formula, symmetry, case, observed, functional, cell volume per atom [Å^3/atom]
F6LiRb2Sb, "Fm-3m, #225", -, -, rev-vdW-DF2, 16.0
CaPb4Se5 (calcium lead selenide), "I4/m, #87", -, -, r²SCAN+rVV10, 28.4
ScTa3S6 (scandium tantalum sulfide), "R32, #155", -, -, HSE06 hybrid DFT, 18.8
Ba3Ga2N4 (barium gallium nitride), "Pnna, #52", -, volume = 18.23 Å³/atom (diffraction), r2SCAN meta-GGA, 18.2
La2Pd5Au12, R-3m, -, -, r2SCAN meta-GGA, 19.0
Tl2SmCl5 (thallium samarium chloride), "Pnma, #62", -, -, r²SCAN+rVV10, 27.4
Al4GeC4, P63mc, -, -, r2SCAN meta-GGA, 11.6
LuAuO2 (lutetium gold oxide), "R-3m, #166", -, -, r2SCAN meta-GGA, 15.6
BaOs2Si2, I4/mmm, -, -, r2SCAN meta-GGA, 20.5
B2Fe6Si, "Immm, #71", -, -, r2SCAN meta-GGA, 10.0
KPaO3 (potassium protactinium oxide), "R-3c, #167", -, -, r²SCANh, 16.3
FeZrTe (iron zirconium telluride), "F-43m, #216", -, -, r²SCAN+rVV10, 18.3
Y2Bi5Ga2O11, Aem2, -, -, r2SCAN meta-GGA, 16.7
FKO4ScV, "Pna21, #33", -, -, r2SCAN meta-GGA, 16.5
LaO (lanthanum oxide), "Fm-3m, #225", -, -, GGA-PBEsol, 16.5
K2BaHgSb2 (potassium barium mercury antimonide), "Pmc21, #26", -, -, r²SCAN+rVV10, 35.0
diamond-cubic Ge, Fd-3m, -, volume = 22.63 Å³/atom (diffraction), r2SCAN meta-GGA, 22.8
F12Fe2KLi2Rb3, "R3m, #160", -, -, r2SCAN meta-GGA, 14.0
Sc2NbB5 (scandium niobium boride), "Pmma, #51", -, -, r2SCAN meta-GGA, 10.3
Li2Sc2CO2, R-3m, -, -, GGA-PBEsol, 10.2
MgO4Te, "I-4, #82", no spin, -, r2SCAN meta-GGA, 21.9
Ba12Hf6Zr5TiO36, P4/mmm, -, -, r2SCAN meta-GGA, 14.5
La3Au3BiSb3, R3c, -, -, HSE06 hybrid DFT, 26.7
Ni4TaNb3Sb4O24, P2, -, -, r²SCAN+U, 11.3